Computed values

When ScCo2Sn in Fm-3m (+1.5% biaxial strain in the (001) plane) is calculated with GGA-PBEsol, the DOS within ~0.2 eV of EF is 0.405 states/eV per atom, the mean Fermi speed is 3.944 10⁵ m/s, the spin polarization near EF is 75.64 %, the maximum site-projected spin moment is 0.634 μB, the ΔE vs. the undeformed cell is 5.109 meV atom⁻¹ and the direction-averaged in-plane stress σip (positive for tension) is 3.698 GPa. Experiment gives unstrained ScCo2Sn (Fm-3m) an ordered moment of 0.55 μB (for Co, magnetization at 5 K). We ran LDA on Y3CuSe6 in P-1 and found that its DOS within ~0.2 eV of EF is 0.229 states/eV per atom. When tetragonal Pd3Au in I4/mmm (under biaxial strain of -0.75% in the (100) plane) is calculated with SCAN+rVV10, the DOS within ~0.2 eV of EF is 1.462 states/eV per atom, the mean Fermi speed is 2.543 10⁵ m/s, the ΔE vs. the undeformed cell is 0.445 meV atom⁻¹ and the direction-averaged in-plane stress σip (positive for tension) is -0.771 GPa. We ran HSE12s on tetragonal Ni2AuGa in P4/mmm (under biaxial strain of +1.2% in the (001) plane) and found that its DOS within ~0.2 eV of EF is 0.190 states/eV per atom, its mean Fermi speed is 5.142 10⁵ m/s, its ΔE vs. the undeformed cell is 1.838 meV atom⁻¹ and its direction-averaged in-plane stress σip (positive for tension) is 1.962 GPa. When CaAu2In in Fm-3m is calculated with HSE, the DOS within ~0.2 eV of EF is 0.306 states/eV per atom and the mean Fermi speed is 12.47 10⁵ m/s. When trigonal Ge5Si2C in P3m1 is calculated with LAK, the DOS within ~0.2 eV of EF is 0.058 states/eV per atom. We ran MS-PBEl on tetragonal Cd3Ir2Ag in P4/mmm and found that its DOS within ~0.2 eV of EF is 0.386 states/eV per atom. We ran r²SCAN on hexagonal AuZnGa in P-62m and found that its DOS within ~0.2 eV of EF is 0.285 states/eV per atom. When cubic VAu3 in Pm-3m is calculated with r2SCAN+rVV10, the DOS within ~0.2 eV of EF is 0.752 states/eV per atom, the mean Fermi speed is 3.329 10⁵ m/s, the spin polarization near EF is 42.91 % and the maximum site-projected spin moment is 2.841 μB. We ran HSE on NiP2 in Pnnm and found that its DOS within ~0.2 eV of EF is 0.128 states/eV per atom. We ran r²SCAN on tetragonal Mo2NbSb in P4_2/mmc and found that its DOS within ~0.2 eV of EF is 0.517 states/eV per atom. When monoclinic Ni3Sn4 in C2/m (under 20 GPa) is calculated with LDA, the DOS within ~0.2 eV of EF is 0.335 states/eV per atom. We ran TM on cubic MgY3N in Pm-3m and found that its DOS within ~0.2 eV of EF is 1.139 states/eV per atom. We ran HSE on orthorhombic Mo4Pt3Cu in Cmm2 and found that its DOS within ~0.2 eV of EF is 0.453 states/eV per atom. We ran TM on hexagonal Hf3ZrC4 in P-6m2 and found that its DOS within ~0.2 eV of EF is 0.135 states/eV per atom. We ran HSE on V2Zn5Pt in C222 and found that its DOS within ~0.2 eV of EF is 0.312 states/eV per atom, its spin polarization near EF is 8.54 % and its maximum site-projected spin moment is 2.252 μB.